First-principles data

| formula | symmetry | case | experiment | theory | remark | result |
|---|---|---|---|---|---|---|
| monoclinic Ta₂CoMo₆ | C2/m | - | - | PBEsol | - | formation energy 0.03 eV/atom |
| tetragonal Zr₆In₂N | P4/mmm | ε_[110] = -0.5%, uniaxial | - | r2SCAN | - | mean transverse strain 0.187 % |
| rhombohedral Mg₂ScPd₉ | R-3m | - | - | MACE-MPA-0 (machine-learned potential) | - | shear modulus (Hill average) 27.07 GPa; Young's modulus (Hill average) 75.60 GPa; elastic constant C11 183.1 GPa; elastic constant C12 103.4 GPa; elastic constant C13 78.61 GPa; elastic constant C33 205.8 GPa |
| Fe2Pt | Fd-3m | spins parallel | - | LDA+SOC | - | magnetic moment 1.56 μB/atom |
| hexagonal Ba₂CuAgSb₂ | P-6m2 | ε_[11-20] = -1%, uniaxial | - | HSE06 | - | theoretical smallest direct gap 0.877 eV; energy relative to the unstrained cell 0.807 meV/atom; uniaxial stress, positive in tension -0.888 GPa |
| BeAu2GeO4 | I-4 | - | - | LDA | doubtful: it includes the strain energy of another functional's geometry | formation energy -1.22 eV/atom |
| rhombohedral Hg₅Mg₂Te₇ | R-3m | - | - | PET-OMat-S (machine-learned potential) | - | formation energy -0.21 eV/atom |
| rhombohedral Ca₃Nb₂O₈ | R-3m | - | - | PBEsol | - | formation energy -2.94 eV/atom |
| AgCNS | C2/c | -1.5% biaxial strain in the (100) plane, other dimensions held | AgCNS (C2/c): band gap 3.4 eV (powder, nanostructure, diffuse reflectance) | HSE06 | - | theoretical band gap 3.43 eV |
| Mn2Fe5Zn | I4/mmm | - | - | MACE-MPA-0 (machine-learned potential) | - | formation energy 0.06 eV/atom |
| tetragonal Nb₂MnAu₉ | P4/mmm | - | - | HSE06 | doubtful | formation energy 0.05 eV/atom |
| tetragonal Sc₂FeAlC | P4/mmm | at 6 gigapascals | - | r2SCAN | - | volume 14.4 Å³/atom |
| orthorhombic CeRu₂CP | Cmcm | - | a = 3.89 Å (on the paper's own axes) | r2SCAN | - | lattice constant a 3.861 Å; lattice constant b 11.03 Å; lattice constant c 7.037 Å; density 8.537 g/cm³; mean distance to the nearest neighbour 2.145 Å; shortest distance from Ce to its first shell of neighbours 2.668 Å |
| orthorhombic Cd₂SnMgO₄ | Imm2 | - | - | HSE06 | - | theoretical band gap 1.05 eV |
| MgNi8 | I4/mmm | - | - | PBEsol | - | magnetic moment 0.42 μB/atom |
| monoclinic Rh₃Te₄ | C2/m | - | - | r2SCAN | - | volume 22.2 Å³/atom |
| monoclinic InGa₃N₃Sb | Cm | +1.2% biaxial strain parallel to (001) | - | PBEsol | doubtful | density of states within about 0.2 eV of the Fermi level 0.172 states/eV per atom; energy relative to the unstrained cell 1.284 meV/atom |
| HfZrI4Cl2 | C2 | +2% biaxial strain in the (001) plane | - | r2SCAN+D3(BJ) | - | energy relative to the unstrained cell 1.111 meV/atom; mean in-plane stress, positive in tension 0.333 GPa |
| GaAl6Sb4As3 | R3m | +1.5% biaxial strain in the (0001) plane | - | PBEsol | - | volume 27.0 Å³/atom |
| Mo2S2SeTe | - | sheet, +1.6% biaxial strain in its plane | - | PBEsol | doubtful | ionization potential 5.71 eV |
| monoclinic Ba₂SrPbS₄ | P2/m | fixed Ba₂SrCaS₄ cell | - | HSE06 | - | theoretical smallest direct gap 3.204 eV |
| cubic LiBa₂RuO₆ | Fm-3m | - | - | LDA | - | theoretical band gap 0.00 eV |
| MgHg5SeTe5 | P3m1 | -1.5% uniaxial strain along [1-100] | - | LAK | - | volume 35.9 Å³/atom |
| tetragonal Ca₄Ag₄Bi₃Sb | I4mm | - | - | PBEsol | - | elastic constant C33 80.94 GPa; elastic constant C44 18.98 GPa; Poisson's ratio (Hill average) 0.310; longitudinal speed of sound in a polycrystal 3.256 km/s; transverse speed of sound in a polycrystal 1.707 km/s; elastic Debye temperature 192.9 K |